Calculated properties

At the PBE+U level, MnTl2V2O8 [P4bm] shows a largest spin moment on one atom of 2.790 μB. At the PBE level, the strontium ruthenium oxide SrRuO3 [Imma] shows a volume of 12 Å³ per atom. Experimentally, SrRuO3 (Pnma) has a volume of 12.08 Å³/atom (diffraction). At the r2SCAN level, L12 Cu3Ag [Pm-3m] (+1% biaxial strain in the (001) plane) (remark: doubtful) shows a mean Fermi velocity of 9.044 10⁵ m/s. At the PET-OMat-S (machine-learned potential) level, Al3PAs2 [C2221] shows an energy of formation of -0.5 eV per atom. At the LDA level, Rh [Fm-3m] (pressure: 9 GPa) shows a density of states within about 0.2 eV of the Fermi level of 1.166 states/eV per atom and a mean Fermi velocity of 6.650 10⁵ m/s. At the PBE+D3(BJ) level, In3GaTe2Se2 [P3m1] shows a lowest optical phonon at the zone centre (negative if imaginary) of 17.04 cm⁻¹. At the PBE0@PBE level, ordered Cd0.25Zn0.75S [P3m1] shows a calculated band gap of 3.2 eV. Measurements on Cd0.25Zn0.75S (alloy, P63mc) find a band gap of 3.2 eV (film, optical absorption). According to PBE, the Mo-Al compound MoAl [R-3m] has a volume of 16 Å³ per atom. At the r2SCAN level, Pt2Ge [P63/mmc] shows a density of states within about 0.2 eV of the Fermi level of 0.482 states/eV per atom. At the HSE06 level, NaLiSb2Se4 [Pmm2] (ε_[001] = -1%, uniaxial) shows a calculated smallest direct gap of 0.498 eV. At the PBEsol level, CsRbSiBrI5 [Imm2] (+2.4% biaxial strain in the (001) plane) shows an energy relative to the unstrained cell of 1.700 meV/atom and a mean in-plane stress, positive in tension of 0.287 GPa. At the GW (G0W0 from PBE) level, the barium zirconium lead oxide Ba2ZrPbO6 [P4/mmm] shows a calculated band gap of 1.0 eV. At the PBE level, the La-Co-Zn compound La4CoZn [F-43m] shows a lattice constant a of 13.90 Å. At the r2SCAN level, the palladium silicide Pd2Si [P63/mmc] shows a density of states within about 0.2 eV of the Fermi level of 0.411 states/eV per atom. At the GFN1-xTB (tight binding) level, W2Mo2Se7Te [P3m1] (-3% biaxial strain in the (0001) plane) shows a hole mass (harmonic mean over directions) of 0.575 m_e, an energy relative to the unstrained cell of 19.98 meV/atom and a mean in-plane stress, positive in tension of -5.932 GPa. At the PBE level, FePtNiGa [F-43m] shows an energy of formation of -0.3 eV per atom. According to LDA (VWN), a 2D form of titanium tin selenide TiSnSe4 has a density of states within about 0.2 eV of the Fermi level of 0.231 states/eV per atom. At the optB88-vdW level, Pd2Se3S [P21] (+1.5% biaxial strain in the (001) plane) shows a calculated band gap of 0.0 eV. At the vdW-DF-cx level, Li4PCl [R-3m] ((0001) in-plane biaxial strain of -3%) shows a volume of 18 Å³ per atom. At the PBEsol level, a sheet of Al2SeS shows an ionization potential of 6.1 eV. At the SevenNet-0 (machine-learned potential) level, the lead hafnium tin oxide Pb2HfSnO6 [P4/m] ((001) in-plane biaxial strain of -2.25%) shows a volume of 14 Å³ per atom. At the PBE level, K2TaSbO6 [P4/mmm] shows a mean electron mass of 0.21 electron masses. At the MACE-MPA-0+D3(BJ) (machine-learned potential) level, Ga5BN6 [R3] shows a bulk modulus of 176 GPa. At the LDA (VWN) level, the calcium magnesium platinum oxide CaMgPt6O8 [Pm-3] shows a density of states within about 0.4 eV of the Fermi level of 0.217 states/eV per atom.